| formula | symmetry | case | functional | result | experimental value |
|---|---|---|---|---|---|
| AlIr₂Si₂ | P3̄m1, #164 | Cu replacing Ir, 8.33% Cu | PBEsol | a 4.160 Å; c-axis length 4.899 Å; ⟨d⟩ from the doped site to its 8 NNs 2.595 Å; change in average atomic volume 0.255 % | - |
| MnWAs | P4/nmm, #129 | - | PBE | a 3.774 Å; c-axis length 5.964 Å; density 12.27 g/cm^3; nearest-neighbor distance averaged over all atoms 2.485 Å; shortest interatomic distance 2.455 Å | - |
| Ti4AlSi3 | I4/mmm | - | PBEsol | a 5.446 Å; c-axis length 7.732 Å | - |
| face-centered cubic Au | - | - | PBEsol | a 4.078 Å; density 19.29 g/cm^3; nearest-neighbor distance averaged over all atoms 2.883 Å; shortest interatomic distance 2.883 Å | a = 4.07 Å (face-centered cubic, 293 K, printed as angstrom, possibly old kX scale), density 19.3 g/cm³ (native gold) |
| Co₂MnSi | - | film, in (110) orientation,, about 8 Å thick | PBEsol | a 3.932 Å; lattice parameter b 5.560 Å; nearest-neighbor distance averaged over all atoms 2.349 Å; thickness t measured between outermost atomic centres 6.112 Å | - |
| Sb2S3 | Pnma | - | PBE+D3(BJ) | a 11.18 Å; lattice parameter b 3.846 Å; c-axis length 10.93 Å; density 4.804 g/cm^3; nearest-neighbor distance averaged over all atoms 2.544 Å; average interlayer spacing 5.589 Å | a = 11.33, b = 3.83, c = 11.25 Å (diffraction, on the paper's own axes), density 4.6 g/cm³ (orthorhombic) |
| InSc₂N₃ | C2/m, #12 | C replacing N (site 4 of 4), 8.33% C | r2SCAN | a 16.79 Å; lattice parameter b 3.226 Å; c-axis length 5.617 Å; ⟨d⟩ from the doped site to its 6 NNs 2.314 Å; change in average atomic volume 0.972 % | - |
| wurtzite GaN | - | C replacing N, 1 in 18 | PBEsol | a 3.183 Å; c-axis length 5.209 Å; ⟨d⟩ from the doped site to its 4 NNs 1.952 Å; change in average atomic volume 0.600 % | - |